Simulation summary

Within r2SCAN meta-GGA, Se-site As (next to 4 Cd) in Cd2HgSe3 (I-4m2) (1 in 15) is found to have a substitution energy E_sub of 2.2 eV. SnBiSe3 (P2_1/m) was studied in PET-OMat-S (machine-learned potential), where its polycrystalline shear modulus in the Voigt-Reuss-Hill approximation equals 10.76 GPa, its Hill-averaged Young's modulus equals 28.24 GPa, its Poisson's ratio (Voigt–Reuss–Hill average) equals 0.312, its polycrystalline P-wave velocity equals 2.515 km/s, its polycrystalline shear wave velocity equals 1.315 km/s and its Debye temperature derived from elastic moduli equals 140.8 K. Within DFT (PBEsol), Zr6TiV3Ag2 (I4mm) (remark: doubtful) is found to have a magnetic moment of 0.0 μB/atom. Within r2SCAN meta-GGA, a (100)-cut slab of PdZrSb2 (about 8 Å thick (on the ordered crystal's own axes), with As for the outermost Sb) is found to have a vacuum work function of 4.5 eV. Within PET-OMat-S (machine-learned potential), Nb4CoAg2 (Cmmm) is found to have a polycrystalline shear modulus in the Voigt-Reuss-Hill approximation of 58.42 GPa, a Hill-averaged Young's modulus of 155.6 GPa, an ω_max(Γ) of the simulation cell of 306.1 cm-1, an enthalpy of mixing ΔH_mix from the P6/mmm end members Nb4Co3 and Nb4Ag3 of 59.86 meV per atom, a Poisson's ratio (Voigt–Reuss–Hill average) of 0.332 and a polycrystalline P-wave velocity of 5.065 km/s. A neutral O vacancy defect in sodium sulfite (P-3) (36-atom cell, from the pure elements) was studied in mBEEF (remark: doubtful: it includes the strain energy of another functional's geometry), where its defect formation energy equals 4.3 eV. Bi4STe5 (P1) was studied in HSE06+D3(BJ), where its theoretical largest spacing between adjacent energy levels near the Fermi level equals 0.637 eV and its theoretical ε(lowest unoccupied) − ε(highest occupied) equals 0.637 eV. MnRu2Sn (Fm-3m) was studied in r2SCAN+rVV10 (remark: not the ground state), where its mean atomic volume equals 15 Å³ per atom. Within r2SCAN meta-GGA, a neutral O vacancy (next to 1 Si and 2 Ti) in ZrTi2SiO8 (Cmmm) (48-atom cell) is found to have a mean outward NN displacement Δr around the defect of 0.354 angstrom and a largest atomic shift in the host crystal of 0.396 angstrom. Nb-site vanadium in niobium diboride (P-3m1) (1 in 18) was studied in r2SCAN+SOC, where its substitution energy E_sub equals 0.2 eV. A (311)-oriented surface of L12 TiPt3 (Pm-3m) (4.7 Å film) was studied in HSE06 hybrid DFT, where its vacuum work function equals 4.9 eV. As measured, TiPt3 (Pm-3m) has a work function of 5.02 eV (single crystal, (111) face, ultraviolet photoelectron spectroscopy). A neutral W vacancy (site 2 of 2) in HfWO5 (Pm) (28-atom cell) was studied in AM05, where its total spin moment m_s of the cell equals 5.963 μB and its maximum local spin moment equals 0.924 μB. Within r2SCAN-L, Ru-site Nb in orthorhombic ruthenium diboride (1 in 8) is found to have a density of states N(E) averaged over approximately E_F ± 0.4 eV of 0.219 states/eV per atom. Co4Pd5Ni4 (I4/m) was studied in DFT (PBEsol), where its volumetric mass density equals 10.54 g/cm^3, its average nearest-neighbor distance equals 2.477 angstrom, its lattice parameter a equals 9.344 angstrom, its lattice parameter c equals 3.619 angstrom and its average distance from Pd to its 12 nearest neighbors equals 2.617 angstrom. Within r2SCAN+SOC, a neutral Pt vacancy defect in RhPt (P4/nmm) (32-atom cell) is found to have a density of states N(E) averaged over approximately E_F ± 0.4 eV of 1.399 states/eV per atom. Within r2SCANh, K-site Cs (next to 6 Bi and 8 K) in K5AuBi2 (R-3m) (1 in 20) is found to have a theoretical largest spacing between adjacent energy levels near the Fermi level of 1.131 eV and a theoretical ε(lowest unoccupied) − ε(highest occupied) of 1.131 eV.